Computed values

| formula | symmetry | theory | remark | result | expt. |
|---|---|---|---|---|---|
| GaP(111)A [F$\bar{4}$3m]/CaF$_2$(111) [Fm$\bar{3}$m] heterostructure, lattice match 3 | - | r²SCAN+rVV10 with HSE06 band edges | - | valence band step from the substrate to the film 5.72 eV; conduction band step from the substrate to the film -1.56 eV | - |
| BiGaO$_3$/KTaO$_3$ heterojunction, pseudomorphic on SrTiO$_3$(001) | - | a dielectric-dependent hybrid + SOC | - | valence band step from the second layer to the first layer 0.939 eV; calculated E$_g$(first layer) 3.19 eV; calculated E$_g$(second layer) 3.85 eV | - |
| Fd-3m C(110) on Fd-3m La2Hf2O7(110) | - | r²SCAN+rVV10 with HSE06 band edges | - | valence band step from the substrate to the film 1.35 eV; conduction band step from the substrate to the film 0.754 eV | - |
| Si$_2$N$_2$O(110) [Cmc2$_1$]/Mg$_2$SiO$_4$(010) [Pnma] heterostructure | - | r²SCAN+rVV10 with HSE06 band edges | - | valence band step from the substrate to the film 1.58 eV; conduction band step from the substrate to the film 1.45 eV | - |
| LiO(0001) [P6$_3$/mmc]/Mg$_4$Nb$_2$O$_9$(0001) [P$\bar{3}$c1] heterostructure | - | r²SCAN+rVV10 with HSE06 band edges | - | valence band step from the substrate to the film 2.88 eV; conduction band step from the substrate to the film 1.99 eV | - |
| Na$_2$O(111) (antifluorite type) covered by Cu$_3$Au(111) | - | r²SCAN+rVV10 | this method failed a lab check: a work of adhesion's change between two substrates | ideal work of separation (W$_{sep}$) 0.590 J m-2; metal–substrate work of adhesion W$_a$ (not exceeding 2σ_metal) 0.589 J m-2; contact angle 130 ° | - |
| I4/mcm V5Si3(110) on Fm-3m CaO(100), fit 2 | - | r²SCAN+rVV10 | this method failed a lab check: work of separation | separation work 1.42 J m-2 | - |
| Ba$_2$ZrO$_4$(001) [I4/mmm]/CsF(100) [Fm$\bar{3}$m] heterostructure | - | r²SCAN+rVV10 with HSE06 band edges | - | valence band step from the substrate to the film 2.83 eV; conduction band step from the substrate to the film 0.0912 eV | - |
| CdP$_2$ | Pna2$_1$ | r²SCAN+rVV10 | - | ΔE$_f$ -0.18 eV/atom | - |
| film of NiMnSb(111) [F$\bar{4}$3m] on Er$_2$O$_2$Se(0001) [P$\bar{3}$m1] | - | r²SCAN+rVV10 with HSE06 band edges | this method failed a lab check: a barrier's change between two metals on one substrate; 4f levels left out | n-type barrier height 1.23 eV; p-type barrier height 1.74 eV | - |
| film of Ca$_2$ZnN$_2$(001) [I4/mmm] on GaF$_3$(01$\bar{1}$2) [R$\bar{3}$c] | - | r²SCAN+rVV10 | - | separation work 0.791 J m-2; minimum interfacial distance 2.23 Å; dipole potential step across the interface -3.77 eV | - |
| Li$_2$Te(110) [Fm$\bar{3}$m]/CuInS$_2$(110) [I$\bar{4}$2d] heterostructure | - | r²SCAN+rVV10 with HSE06 band edges | - | valence band step from the substrate to the film -0.129 eV; conduction band step from the substrate to the film 1.60 eV | - |
| film of NiSi$_2$(110) [Fm$\bar{3}$m] on HfRu(110) [Pm$\bar{3}$m] | - | r²SCAN+rVV10 | - | separation work 3.66 J m-2; minimum interfacial distance 2.52 Å; V$_{CPD}$ 0.156 eV | - |
| zincblende CdS | F$\bar{4}$3m | r²SCAN+rVV10 | - | exothermicity of the reaction with Mg(s) 1.83 eV per Mg atom; first-stage gravimetric Mg uptake capacity 16.8 % | - |
| a-Sr$_{0.8}$Mg$_{0.2}$O/GaN | - | r²SCAN with hybrid band edges | a learned potential made the glass | valence band step from the insulator to the semiconductor 0.226 eV | - |
| film of Bi(01$\bar{1}$2) [R$\bar{3}$m] on AlGaN$_2$(100) [Pmc2$_1$] [wurtzite (11-20)] | - | r²SCAN+rVV10 with HSE06 band edges | this method failed a lab check: a barrier's change between two metals on one substrate | n-type barrier height 2.04 eV; p-type barrier height 2.35 eV | - |
| film of PrHg(110) [Pm$\bar{3}$m] on BaF$_2$(111) [Fm$\bar{3}$m] | - | r²SCAN+rVV10 with HSE06 band edges | this method failed a lab check: a barrier's change between two metals on one substrate; 4f levels left out | n-type barrier height 2.34 eV; p-type barrier height 6.49 eV | - |
| B20 NiSi | - | r2SCAN | - | bulk modulus B 204 GPa | bulk modulus 161 GPa (powder, diamond anvil cell XRD at room temperature) |
| film of Al(110) [Fm$\bar{3}$m] on ZnSe(110) [F$\bar{4}$3m] | - | r²SCAN+rVV10 | this method failed a lab check: work of separation | separation work 0.755 J m-2 | - |
| Ba$_{0.5}$Sr$_{0.5}$HfO$_3$/La$_{0.5}$Bi$_{0.5}$In$_{0.5}$Y$_{0.5}$O$_3$ heterojunction, pseudomorphic on La$_{0.5}$Bi$_{0.5}$In$_{0.5}$Y$_{0.5}$O$_3$(001) | - | a dielectric-dependent hybrid + SOC | - | valence band step from the second layer to the first layer -0.950 eV; calculated E$_g$(first layer) 5.97 eV; calculated E$_g$(second layer) 4.21 eV | - |
| film of FeCo(110) [Pm$\bar{3}$m] on ScNi$_2$(110) [Fd$\bar{3}$m] | - | r²SCAN+rVV10 | - | separation work 4.22 J m-2; minimum interfacial distance 2.18 Å; V$_{CPD}$ 0.852 eV | - |
| TiTaC$_2$ | P4/mmm | r2SCAN | - | ρ 9.85 g/cm³; energy above the convex hull of competing phases -1 meV/atom; atomization energy per atom 7.87 eV/atom; DOS at the Fermi level 0.29 per eV per atom | - |
| film of CdTe(111)A [F$\bar{4}$3m] on MoTe$_2$(0001) [P6$_3$/mmc], lattice match 2 | - | r²SCAN+rVV10 | - | separation work 0.161 J m-2; minimum interfacial distance 3.61 Å; dipole potential step across the interface -0.157 eV | - |
| film of Pt(111) [Fm$\bar{3}$m] on Co(0001) [P6$_3$/mmc] | - | r²SCAN+rVV10 | - | separation work 4.57 J m-2; minimum interfacial distance 2.41 Å; V$_{CPD}$ 0.691 eV | - |
| film of Na on SiGe(110) | - | r2SCAN | - | interface energy per unit area 0.270 J m-2 | - |
| CdSTe (87.5% Te)/Cd$_{0.5625}$Mg$_{0.4375}$Se$_{0.1875}$Te$_{0.8125}$ heterojunction, pseudomorphic on CdTe(110) | - | HSE06 + SOC | - | conduction band step from the first layer to the second layer 0.366 eV; valence band step from the second layer to the first layer 0.293 eV; calculated E$_g$(first layer) 1.06 eV; calculated E$_g$(second layer) 1.72 eV | - |
| film of InGaN$_2$(010) [Pmc2$_1$] [wurtzite (10-10)] on WSe$_2$(0001) [P6$_3$/mmc] | - | r²SCAN+rVV10 | - | separation work 0.601 J m-2; minimum interfacial distance 2.88 Å; dipole potential step across the interface 0.670 eV | - |
| film of RuAl(110) [Pm$\bar{3}$m] on Ca$_2$AsI(10$\bar{1}$4) [R$\bar{3}$m] | - | r²SCAN+rVV10 with HSE06 band edges | this method failed a lab check: a barrier's change between two metals on one substrate | n-type barrier height 0.770 eV; p-type barrier height 1.33 eV | - |
| Pcca BiGaO3(010) on Cmc21 Si2N2O(110), fit 2 | - | r²SCAN+rVV10 | - | separation work 1.98 J m-2; minimum interfacial distance 1.66 Å; dipole potential step across the interface -2.52 eV | - |
| I41/amd YSi2(001) on Pnma Ni2Si(100) | - | r²SCAN+rVV10 | - | separation work 3.37 J m-2; minimum interfacial distance 2.20 Å; V$_{CPD}$ 0.0164 eV | - |
| film of CsPbBr$_3$(010) [Pnma] on ZrOS(100) [P2$_1$3] | - | r²SCAN+rVV10 | - | separation work 1.39 J m-2; minimum interfacial distance 2.41 Å; dipole potential step across the interface 1.54 eV | - |
| P63/mmc Ti3Al(0001) on I4/mmm Ba2SnO4(001) | - | r²SCAN+rVV10 with HSE06 band edges | this method failed a lab check: a barrier's change between two metals on one substrate | n-type barrier height 0.995 eV; p-type barrier height 3.43 eV | - |